Simulation summary

[r2SCAN] C3Ta2Zr in No. 164: cell volume per atom = 12 Å3/atom
[MACE-MPA-0 (machine-learned potential)] Ga2Ni in No. 164: cell volume per atom = 15 Å3/atom
[PBEsol] C2HfSi in No. 115: lowest zone-center optical phonon frequency (negative if imaginary) = 211.5 cm-1
[r2SCAN] carobbiite (FK), +3% biaxial strain in (001), no Poisson relaxation: calculated VBM–CBM gap = 6.6 eV [experimental value: unstrained FK (Fm-3m): band gap = 10.8 eV]
[PBEsol] antifluorite Na2Se: Poisson's ratio (Voigt–Reuss–Hill average) = 0.248, speed of sound (longitudinal, polycrystalline) = 4.122 km/s, transverse sound velocity vt of the polycrystalline aggregate = 2.384 km/s, Debye temperature ΘD from the average sound velocity = 266.1 K
[HSE06@PBE] Ba2IP in No. 166: calculated VBM–CBM gap = 1.9 eV
[PBEsol] body-centered cubic Mo, +3% axial strain along [111] at fixed cross-section: e-ph resistivity at 300 K (I ∥ ab) = 6.017 μΩ-cm, phonon contribution to the c-axis resistivity at 300 K = 6.014 μΩ-cm, EPC constant λ = 0.452, electronic mean free path ℓ at 300 K = 11.73 nm [experimental value: unstrained Mo (Im-3m): resistivity = 5.2 μΩ cm (293 K), electron–phonon coupling constant = 0.41 (by McMillan's formula, inverted McMillan formula from Tc and the Debye temperature)]
[PBEsol] ordered Ba0.5Sr0.5Te in No. 123: transverse sound velocity vt of the polycrystalline aggregate = 1.954 km/s, Debye temperature ΘD from the average sound velocity = 190.3 K
[PBE] sphalerite (SZn): average electron effective mass = 0.17 m₀ [experimental value: electron mass = 0.34 m_e (cubic)]
[PET-MAD-S 1.6 (machine-learned potential)] L12 Al3Sc, pressurized to 5 GPa (remark: without LO-TO splitting): highest Γ-point phonon frequency = 370 cm-1
[PBEsol] L12 AlZr3, pressurized to 4 GPa: cell length a = 4.279 angstrom, density = 6.372 g/cm3, ⟨dNN⟩ = 3.026 angstrom, minimum first-shell coordination distance d_min of Zr = 3.026 angstrom, maximum distance from Zr to its first-shell neighbors = 3.026 angstrom, (V − V0)/V0 = -3.439 % [experimental value: AlZr3 (L1_2, Pm-3m) at ambient pressure: a = 4.37 Å; AlZr3 (Pm-3m) at ambient pressure: density = 5.971 g/cm³ (X-ray density)]
[PBEsol] CaGaHSi in No. 156: density = 3.506 g/cm3, ⟨dNN⟩ = 2.066 angstrom, cell length a = 4.054 angstrom, c lattice constant = 4.623 angstrom, mean distance between the Ga site and its first-shell neighbors = 1.750 angstrom [experimental value: a = 4.091, c = 4.763 Å (diffraction)]
[PBE] NaCl-type CHf (remark: without LO-TO splitting): highest Γ-point phonon frequency = 424 cm-1
[PET-OMAD-S (machine-learned potential)] NiAs-type BiPt in No. 194: arithmetic mean of the Voigt and Reuss shear moduli = 31.18 GPa, E_VRH = 85.48 GPa, C11 = 144.1 GPa, C12 = 95.02 GPa, C13 = 80.46 GPa, C33 = 197.1 GPa
[PBEsol] zircon-type LuVO4 in I41/amd: C44 = 46.51 GPa, Poisson's ratio (Voigt–Reuss–Hill average) = 0.334, speed of sound (longitudinal, polycrystalline) = 5.904 km/s, transverse sound velocity vt of the polycrystalline aggregate = 2.946 km/s, Debye temperature ΘD from the average sound velocity = 421.9 K
[HSE06@PBE] AlGa2N3 in No. 156: calculated Eg^dir = 3.624 eV [experimental value: AlGa2N3 (alloy, P63mc): band gap = 4.09 eV (film, photoluminescence peak)]
[PET-OMAD-S (machine-learned potential)] N4TiY3 in No. 221 (remark: doubtful: the cell and its end members may not have kept one structure): ΔH_mix relative to YN (Fm-3m) and TiN (Fm-3m) = 177.1 meV/atom
[r2SCAN+rVV10] HgSSeZn in No. 160: calculated VBM–CBM gap = 0.2 eV
[PBEsol] Ga2InN4Sc in No. 99 (remark: without LO-TO splitting): highest Γ-point phonon frequency = 699 cm-1
[PET-OMAD-S (machine-learned potential)] wurtzite InP in P63mc: arithmetic mean of the Voigt and Reuss shear moduli = 29.91 GPa, E_VRH = 77.56 GPa, C11 = 106.1 GPa, C12 = 48.19 GPa, C13 = 36.11 GPa, C33 = 119.3 GPa [experimental value: InP (F-43m): shear modulus = 33 GPa, Young's modulus = 86 GPa]
[LDA] 3C-GaP: calculated VBM–CBM gap = 1.5 eV [experimental value: band gap = 2.3 eV (zincblende, 300 K)]
[PBEsol] CaCrO4 in I41/amd: incompressibility = 78 GPa [experimental value: bulk modulus = 103.7 GPa (powder, energy-dispersive X-ray diffraction in a diamond anvil cell)]
[PBEsol] PdTe2 in No. 164, biaxially strained by +0.8% in the (0001) plane: bulk resistivity at room temperature = 18 μΩ-cm [experimental value: unstrained PdTe2 (CdI2 type, P-3m1): resistivity = 60 μΩ cm (ceramic, 300 K, electrical resistivity)]
[GW (G₀W₀@PBE)] antifluorite Li2S in No. 225, -2% [111] uniaxial strain: calculated Eg^dir = 6.135 eV
[PBEsol] BLiO4Si in No. 82, biaxially strained by -0.8% in the (001) plane (remark: without LO-TO splitting): highest Γ-point phonon frequency = 977 cm-1
[MACE-MPA-0 (machine-learned potential)] AlCoCu2 in No. 99: lowest zone-center optical phonon frequency (negative if imaginary) = 160.1 cm-1
[r2SCAN] AgPdSbSn in No. 156: incompressibility = 78 GPa
[PBEsol] CuLi2Sn in No. 216: incompressibility = 59 GPa
[PBEsol] InAlN2 in R3m: C13 = 88.40 GPa, C33 = 345.5 GPa, C44 = 61.42 GPa, Poisson's ratio (Voigt–Reuss–Hill average) = 0.299, hardness (Vickers, empirical estimate) = 11.31 GPa, speed of sound (longitudinal, polycrystalline) = 6.916 km/s
[GW (G₀W₀@PBE)] Li2CaGeO4 in I-42m, +4.5% biaxial strain in the (001) plane: calculated VBM–CBM gap = 6.3 eV
[vdW-DF] Ag3CuI4 in No. 215: incompressibility = 24 GPa
[PBEsol] hexagonal GaInO3, pressurized to 6 GPa: cell length a = 3.297 angstrom, c lattice constant = 11.93 angstrom, density = 6.875 g/cm3, ⟨dNN⟩ = 1.972 angstrom, minimum first-shell coordination distance d_min of O = 1.903 angstrom, maximum distance from O to its first-shell neighbors = 2.171 angstrom [experimental value: GaInO3 (P63/mmc) at ambient pressure: a = 3.31, c = 12.039 Å (diffraction)]